Computed values

When MgSiN2 (space group R3m) is calculated with DFT-r2SCAN, the computed band gap is 2.00 eV. Experiment gives MgSiN2 (wurtzite-type superstructure, orthorhombic, Pna21) a band gap of 5.6 eV (powder, X-ray absorption and emission spectroscopy).

When Y3Sc2InN6 (yttrium scandium indium nitride) (space group P3m1, no. 156) ((0001) in-plane biaxial strain of -0.5%) is calculated with PW91, the computed band gap is 0.47 eV.

We ran DFT-PBEsol on FeB-type YNi (space group Pnma) (+0.8% biaxial strain in the (001) plane) and found that its computed band gap is 0.00 eV.

We ran DFT-HSE06 on an ultrathin sheet of Sc4S3Se3 and found that its computed band gap is 2.49 eV.

When Hg3BN3 (space group P4/mmm) is calculated with DFT-PBEsol, the computed band gap is 0.00 eV.

When alpha-titanium monoxide (space group C2/m, no. 12) is calculated with RPBE, the computed band gap is 0.00 eV.

We ran HSE06@PBE on 3C-silicon carbide (space group F-43m, no. 216) and found that its computed band gap is 2.28 eV. Experimentally, SiC (F-43m) has a band gap of 2.2 eV (3C, bulk).

We ran WC on CFTS (space group Fmm2, no. 42) and found that its computed band gap is 0.00 eV. When Cu2FeSnS4 (I-42m) is measured, the optical gap is 1.32 eV (at an unstated temperature, from a Tauc plot of absorbance, the lower of two powders, the other giving 1.39 eV).